Task: estimate the Boltzmann equation in r2SCAN+rVV10 result for AlSb [F-43m] (temperature: 300).
Answer: mean lattice thermal conductivity in r2SCAN with dispersion forces at 300 K 56.2 W/(m K), lattice thermal conductivity in its worst direction at 300 K by the Boltzmann equation in r2SCAN 56.25 W/(m K), ratio of the best direction's lattice thermal conductivity to the worst's at 300 K by the Boltzmann equation in r2SCAN 1.00, mean width of the phonons, as a share of their frequency, at 300 K by the Boltzmann equation in r2SCAN 0.18 % and share of the lattice thermal conductivity that is tunnelling between modes at 300 K by the Boltzmann equation in r2SCAN 0.57 %
As measured, AlSb (F-43m) has a thermal conductivity of 0.56 W/(cm K).

Task: estimate the r2SCAN+rVV10 result for germanium disulfide [P4_2/nmc].
Answer: density 3.42 g/cm³, energy above competing phases 26 meV/atom and cohesive energy 3.78 eV/atom
In experiments on GeS2 (phase not stated), the density is 2.94 g/cm³ (287 K) and the cohesive energy is 3.63 eV per atom (heats of formation).

Q: What does DFT (r2SCAN) give for stannite Cu2ZnSiTe4 [I-42m]?
A: The density is 5.71 g/cm³, the energy above competing phases is 12 meV/atom and the cohesive energy is 3.11 eV/atom.
Measurements on it find a density of 5.77 g/cm³ (stannite, 300 K, X-ray).

Task: estimate the r2SCAN+rVV10 result for BaBi2 [P2_1/c] (spin-paired calculation).
Answer: formation energy -0.69 eV per atom

Q: What does AMSET without the carriers' screening of phonons (r2SCAN's bands fitted to HSE06's, with spin-orbit coupling) give for Cu4CdZnO8 [I-4] (temperature: 900, bands: hse06, carriers: electrons, doping: 19)?
A: The Seebeck coefficient with 10¹⁹ electrons per cm³ at 900 K by AMSET is -520 μV/K, the peak power factor with electrons at 900 K by AMSET is 7.7 μW/(cm K²), the peak power factor with electrons at 900 K by AMSET along the best axis is 8.2 μW/(cm K²), the ratio of the best axis's peak power factor with electrons at 900 K by AMSET to the worst axis's at that doping is 1.1 and the peak figure of merit with electrons at 900 K for an assumed lattice is 0.53.

Q: What does DFT (r2SCAN) give for TlSc3Te5(40-3) [C2/m]?
A: The surface energy is 0.35 J/m².

Task: estimate the linear response in r2SCAN result for NaCl-type scandium monosulfide.
Answer: electron-phonon coupling λ 0.89
Measurements on ScS (Fm-3m) find an electron–phonon coupling constant of 0.61 (rocksalt, ceramic, by McMillan's formula, specific heat with McMillan formula).

Q: What does DFT-PBEsol give for TiNb6Al [R-3m]?
A: The bulk modulus is 167 GPa.

Q: What does hybrid DFT (HSE06) give for Si3B4O12 [C2]?
A: The computed least direct gap is 8.26 eV.

Task: estimate the r2SCAN+rVV10 result for Hg2Se5 [C2].
Answer: bulk modulus 24 GPa

Task: estimate the phonons alone in r2SCAN, at 300 K result for Co3Ge2Si [P-6] (spin-orbit: if heavy).
Answer: phonon-limited resistivity at 300 K 7.12 μΩ cm and mean free path of electrons at 300 K in r2SCAN, with any correction for spin-orbit coupling 15.9 nm

Q: What does DFT (r2SCAN) give for Al3Zr7N11 [P31m] (wavelength: 555, thickness: 200)?
A: The least plasma energy over polarisations is 0.02 eV, the ratio of the second-greatest to the greatest of the three principal plasma energies is 1, the reflectance at 555 nm is 23 %, the plasmonic quality −ε1/ε2 at 555 nm is 0.03, the lightness L* is 58 and the redness a* is 24.

Task: estimate the DFT (r2SCAN) result for ZrNbC2 [R-3m].
Answer: density 7.16 g/cm³, energy above competing phases -4 meV/atom, cohesive energy 7.68 eV/atom and states at Fermi level 0.31 per eV per atom

Task: estimate the r2SCAN, intrinsic part, bands filled at 300 K result for Tl4PbBi3 [Im-3m].
Answer: spin Hall conductivity in r2SCAN 1268 ħ/e S/cm and spin Hall conductivity in r2SCAN with the spin along its own flow 0 ħ/e S/cm

Task: estimate the DFT (r2SCAN) result for TaV2O6N [Pa-3].
Answer: volume 16.7 Å³ per atom

Q: What does hybrid DFT (HSE06) give for Y2VO4(AsO4) [I-4m2]?
A: The computed band gap is 5.06 eV.

Q: What does r2SCAN+rVV10 give for ordered ScGa0.5Al0.5(110) [Fm-3m]?
A: The surface energy is 1.33 J/m².

Q: What does DFT-PBEsol give for CsCl-type PdIn(111)?
A: The surface energy is 1.10 J/m².

Q: What does r2SCAN+U give for copper selenite [Pnma]?
A: The formation energy is -0.86 eV per atom.
When CuSeO3 (orthorhombic, Pbca) is measured, the formation enthalpy is -431.5 kJ/mol (298 K).

Q: What does r2SCAN+rVV10 give for the (101) surface of CdIn2SiAs4 [I-42m]?
A: The surface energy is 0.87 J/m².

Task: estimate the r2SCAN+U result for iron tetrafluoride [Fdd2].
Answer: volume 12.0 Å³ per atom

Q: What does AMSET without the carriers' screening of phonons (r2SCAN's bands fitted to HSE06's, with spin-orbit coupling) give for In4Se5 [C2] (temperature: 600, bands: hse06, carriers: electrons, doping: 19)?
A: The mobility of electrons at 600 K by AMSET is 12 cm²/(V s), the mobility of electrons at 600 K by AMSET along the second-best axis is 15 cm²/(V s), the share of polar phonons in the pure crystal's scattering of electrons at 600 K is 88 %, the rate at which polar phonons scatter electrons in the pure crystal at 600 K is 252.5 per ps, the mobility with 10¹⁹ electrons per cm³ at 600 K by AMSET is 11 cm²/(V s) and the conductivity with 10¹⁹ electrons per cm³ at 600 K by AMSET is 18 S/cm.

Q: What does a thermal average over PBEsol's bands (fitted to HSE06's) give for zinc-blende GaAs [F-43m] (carriers: electrons)?
A: The electrons' conductivity mass on HSE06's bands is 0.069 mₑ.

Task: estimate the TASK result for K7Mg6CdH8F13 [P-4m2].
Answer: computed excess of the least direct gap over the band gap in TASK 3.05 eV

Task: estimate the r2SCAN+D4 result for GaHfTe [P4/nmm].
Answer: volume 21.2 Å³ per atom

Q: What does DFT (r2SCAN) give for NaLa2Y [R-3m]?
A: The magnetic moment is 0.00 μB per atom.

Task: estimate the hybrid DFT (HSE06) result for La2BeO4 [P21/c].
Answer: computed least direct gap 5.59 eV

Q: What does hybrid DFT (HSE06) give for CaMg2Bi2 [P-3m1]?
A: The computed band gap is 1.07 eV.

Task: estimate the r2SCAN+U result for HgNi3O2(TeO3)2 [R-3m].
Answer: largest atomic moment 1.68 μB, magnetisation 0.00 T and lead of parallel spins over the best other order -4 meV per magnetic atom

Q: What does hybrid DFT (HSE06) give for CdZn2MoN4 [Pmn21]?
A: The computed least direct gap is 3.48 eV.

Q: What does DFT (r2SCAN) give for RaAu2SiS4 [I222]?
A: The bulk modulus is 34 GPa.

Task: estimate the Boltzmann equation in r2SCAN, with B's mass set to 27 result for AlCr(BO3)2 [R-3] (temperature: 300, grain: 20, mass of: B, mass: 27.0) (remark: without scattering by spins).
Answer: mean lattice thermal conductivity at 300 K by the Boltzmann equation in r2SCAN, with one element's mass changed 39.35 W/(m K), lattice thermal conductivity in its best direction at 300 K by the Boltzmann equation in r2SCAN, with one element's mass changed 41.93 W/(m K), lattice thermal conductivity in its worst direction at 300 K by the Boltzmann equation in r2SCAN, with one element's mass changed 34.19 W/(m K), ratio of the best direction's lattice thermal conductivity to the worst's at 300 K by the Boltzmann equation in r2SCAN, with one element's mass changed 1.23, mean lattice thermal conductivity with one isotope of each element at 300 K by the Boltzmann equation in r2SCAN, with one element's mass changed 40.89 W/(m K) and lattice thermal conductivity along a at 300 K by the Boltzmann equation in r2SCAN, with one element's mass changed 41.93 W/(m K)